Calculated properties

| Formula | Space group | Theory | Calculated band gap [eV] | experiment |
|---|---|---|---|---|
| Bi2Te3 | R-3m | PBE+D3(BJ) | 0.26 | band gap 0.13 eV (rhombohedral tetradymite, earlier experiments) |